Calculations on a (100) slab of Ag2BGaS4 [I-4] (5.5 Å thick film) with r2SCAN+rVV10 yield a valence band maximum below the vacuum level of 5.60 eV. Calculations on a (010) slab of Au2La2Ni [C2/m] (8.0 Å thick film) with AM05 (remark: doubtful: it includes the strain energy of another functional's geometry) yield a surface energy σ of 1.33 J m-2. Calculations on a (110) slab of BCoNi2 [Cmcm] (12.9 Å thick film) with r²SCAN (remark: doubtful: it includes the strain energy of another functional's geometry) yield a surface energy σ of 2.56 J m-2. With DSH, we obtain for Au_In (site 2 of 2) in ε-InSe (sublattice concentration 1/16) (remark: doubtful) a calculated widest DOS gap near the Fermi level E_F of 0.637 eV. Experiment gives undoped InSe (P-6m2) a band gap of 1.31 eV (4 K, near-band-edge photoluminescence peak). Calculations on Hf_Zr in P2ScZr [R-3m] (sublattice concentration 1/7) with r2SCAN+SOC yield a density of states N(E) averaged over approximately E_F ± 0.4 eV of 0.350 states/eV per atom. With r2SCAN+D3(BJ)-ATM, we obtain for Ga substituting for Al (site 2 of 4) in InAl4PAs4 [Imm2] (1 in 20) a substitution energy of 0.35 eV. Calculations on InZnVF6 [P312] with PBEsol+U yield a maximum site-projected spin moment of 1.933 Bohr magnetons. With HSE06, we obtain for a (10-10) slab of GaHf6P2 [P-62m] (12.3 Å thick film) a calculated E_gap of 0.00 eV. Calculations on As_Te in HfSe3TaTe [P3m1] (sublattice concentration 1/4) with vdW-DF2 yield a density of states N(E) averaged over approximately E_F ± 0.4 eV of 0.369 states/eV per atom. With PBEsol+DMFT, we obtain for Mo_W (site 4 of 4) in AlN6NbW4 [P3m1] (25% Mo-doped) a maximum PM-phase persistent d-shell moment of 0.174 Bohr magnetons and a largest instantaneous d-shell magnetic moment of 1.749 Bohr magnetons. Calculations on CoNb [P63/mmc] with PBEsol yield an atomic volume of 13.7 Å^3/atom. Calculations on lacunar spinel GeSe8V4 with PBEsol (remark: without LO-TO splitting) yield a top zone-centre optical mode of 353 1/cm. With MACE-MPA-0 (machine-learned potential), we obtain for Ge6Ni6Ti [P6/mmm] an E_f of -0.34 eV per atom. With HSE06, we obtain for Vac_Ca[0] in Ca2LiO6Ru [P21/c] (40-site supercell, all Δμ = 0 relative to the elemental phases) (remark: doubtful: it includes the strain energy of another functional's geometry) a formation energy of 8.94 eV. With MACE-MPA-0 (machine-learned potential), we obtain for Y4BiTe3 [I4/mmm] an incompressibility of 56 GPa. With r²SCAN, we obtain for BaMgO2 [P3121] an E_f of -2.81 eV per atom. With PBEsol, we obtain for CsVCl6 [C2/m] (remark: without LO-TO splitting) a top zone-centre optical mode of 343 1/cm. Calculations on Ir2O2F3 [C2/c] with PBEsol yield a density of states N(E) averaged over approximately E_F ± 0.4 eV of 0.414 states/eV per atom. Calculations on As3Mg8N2Sb [Amm2] with r²SCAN yield an atomic volume of 17.4 Å^3/atom. Calculations on Cu_Ga[0] in CuGaHg2Se4 [I-42m] (32-atom host supercell) with r²SCAN (remark: doubtful: the moment doesn't fit the electron count, so bands are partly filled on this k-mesh) yield a M_tot per cell of 0.592 Bohr magnetons and a maximum site-projected spin moment of 0.066 Bohr magnetons. With MS2, we obtain for La4InSnGe4 [P4/m] a density of states N(E) averaged over approximately E_F ± 0.4 eV of 0.451 states/eV per atom. Calculations on a (110) slab of AgPdY2 [P4/mmm] (14.9 Å thick film) with r2SCAN+rVV10 yield a work function of 3.31 eV. Calculations on Ti2Ru3Al [P4/mmm] with r²SCAN yield a density of states N(E) averaged over approximately E_F ± 0.2 eV of 0.378 states/eV per atom. Calculations on Cu_i[0] in BaCuZn2 [R-3m] (32-atom host supercell) with r²SCAN yield a largest displacement magnitude among host-lattice atoms of 1.113 angstrom.